Calculations on TiAl7O12 [No. 1] with DFT-r2SCAN yield a volume of 8.6 Å³/atom.
In the lab, Nb (Im-3m) shows a volume of 18.56 Å³/atom (diffraction). With PET-OMAD-S (machine-learned potential), we obtain for bcc Nb a volume of 17.5 Å³/atom.
Calculations on TiHf6Zr2 [Amm2] with DFT-PBEsol yield a volume of 21.0 Å³/atom.
With rVV10, we obtain for Ga2SnI6 [No. 146] a volume of 40.1 Å³/atom.
With PET-OMat-S+D3(BJ) (machine-learned potential), we obtain for SbSeS [No. 8] a volume of 24.5 Å³/atom.
With DFT-r2SCAN, we obtain for Sr2Zn2HgAl [No. 187] a volume of 26.5 Å³/atom.
Calculations on MnNi5Zn6 [No. 71] with DFT-r2SCAN yield a volume of 12.0 Å³/atom.
With SOGGA11-X, we obtain for Ag2HgSnS3Te [No. 8] a volume of 27.7 Å³/atom.
Calculations on LiBC [No. 187] with LAK yield a volume of 7.8 Å³/atom.
Calculations on IrGeP [No. 31] with DFT-PBEsol yield a volume of 15.7 Å³/atom.
Calculations on TiVWMn [F-43m] with MACE-MPA-0 (machine-learned potential) yield a volume of 14.1 Å³/atom.
Calculations on Ti3NbCo8Al4 [No. 221] with MACE-MPA-0 (machine-learned potential) yield a volume of 12.6 Å³/atom.
Calculations on Fe2Ir [No. 12] with DFT-PBEsol (remark: doubtful: it relaxed to a cell whose proportions differ from the given one's by over 8%) yield a volume of 12.0 Å³/atom.
Calculations on RhPtGe [F-43m] with vdW-DF2 yield a volume of 17.9 Å³/atom.
Calculations on In3GaTe2Se2 [No. 8] with HSE06+D3 yield a volume of 31.8 Å³/atom.
Calculations on Mo4As3P [No. 6] with DFT-PBEsol yield a volume of 15.4 Å³/atom.
Calculations on MgCdSe2 [No. 8] with DFT-HSE06 yield a volume of 27.6 Å³/atom.
With DFT-r2SCAN, we obtain for InAl2N3 [Cc] a volume of 11.9 Å³/atom.
With PET-OMat-S (machine-learned potential), we obtain for FeCoPt6Cu8 [P-1] a volume of 13.4 Å³/atom.
Calculations on Rb4I7Cl [No. 38] with DFT (LDA) yield a volume of 42.3 Å³/atom.
With DFT-PBEsol, we obtain for VRu3 [No. 63] a volume of 13.2 Å³/atom.
Calculations on Cs4SnPb3Br12 [No. 87] with DFT-PBEsol yield a volume of 38.9 Å³/atom.
Calculations on Ga3PtAg12 [Im-3m] with PET-MAD-S 1.6 (machine-learned potential) yield a volume of 16.9 Å³/atom.
Calculations on MoWPt4Si6 [Pm] with DFT-r2SCAN yield a volume of 14.7 Å³/atom.
Calculations on V3CrPt4 [No. 139] with DFT-r2SCAN (remark: doubtful) yield a volume of 14.3 Å³/atom.
With GAM, we obtain for Cu4TiTe4 [No. 121] a volume of 26.4 Å³/atom.
Calculations on Ta6Mo2W3Co [Immm] with r²SCAN+rVV10 yield a volume of 16.2 Å³/atom.
With DFT-r2SCAN, we obtain for Ca2Pd2CuGe3 [No. 6] a volume of 19.3 Å³/atom.
Calculations on Ba2CaGa2P4 [No. 12] with DFT-PBEsol yield a volume of 24.2 Å³/atom.
Calculations on CuAg3Sb4 [Cm] with DFT-PBEsol yield a volume of 21.0 Å³/atom.
With DFT-PBEsol, we obtain for IrPdCo2Si2 [No. 99] a volume of 12.2 Å³/atom.
Calculations on SrScCuTe3 [No. 63] with PET-OMAD-S (machine-learned potential) yield a volume of 26.7 Å³/atom.